Computed values

Compound  Symmetry  System  expt.  Theory  Remark  Result
3R-AgRhO2  -  (11-20) face, film thickness 6.2 Å  bulk AgRhO2 (R-3m): band gap 1.7 eV (powder, diffuse reflectance)  HSE06  -  calculated E_gap 1.33 eV
rock salt NbC  -  (001) face, film thickness 6.7 Å  -  GGA-PBEsol  -  average distance from each atom to its closest neighbor 2.151 Å; geometric slab thickness excluding atomic radii 4.582 Å; minimum interatomic distance 2.073 Å
ordered Zr0.5Ti0.5Si  Pmc2_1, no. 26  (010) face, film thickness 5.2 Å  -  GGA-PBE  -  density of electronic states g(E) within roughly 0.2 eV on either side of the Fermi level 1.218 states/eV per atom
ordered In0.5Al0.5P  P-4m2, no. 115  neutral vacancy on the phosphorus sublattice (V_P) (next to 4 In), -1% biaxial strain in the (001) plane, 32-atom supercell  In0.5Al0.5P (alloy, F-43m): smallest direct gap 2.69 eV (film, 5 K)  GGA-PBEsol  -  calculated width of the largest electronic gap close to E_F 0.606 eV; calculated energy gap between occupied and unoccupied states 0.000 eV
ordered Hf0.5Ti0.5O2  C2, no. 5  (100) face, film thickness 4.8 Å  -  CHGNet 0.3.0 (machine-learned potential)  -  γ_surf 0.65 J/m²
PVO4  I-4, no. 82  -  PVO4 (Cmcm): volume 10.65 Å³/atom (diffraction)  GGA-PBE  -  atomic volume 17.4 Å³/atom
HfTaSSe3  Cm, no. 8  two-dimensional (2D) nanosheet, 1 layer thick  -  vdW-DF  doubtful: it includes the strain energy of another functional's geometry  formation energy per atom -1.06 eV atom⁻¹
PtNiAlAs  Pmn21  (100) surface, 5.6 Å film  -  GGA-PBE  -  E_vac − E_F 4.83 eV
Sn2SSe  P21/m  sheet, 2 layers  -  rev-vdW-DF2  -  average distance from each atom to its closest neighbor 2.695 Å; vertical height h between the lowest and highest atoms 19.97 Å; avg. interlayer spacing 11.48 Å
ordered InTe0.5Se0.5  R3m, no. 160  -  -  LDA  -  lowest optical phonon frequency at Γ (imaginary shown as negative) 36.23 cm^-1
scheelite-type LuVO4  I4_1/a, no. 88  neutral vacancy on the oxygen sublattice (v_O), 24-atom cell, chemical potentials of the pure elements  -  GGA-PBE  -  defect formation energy 4.99 eV
MgAlInTiN4  P3m1, no. 156  -  -  PET-OMAD-S (machine-learned potential)  -  B_0 169 GPa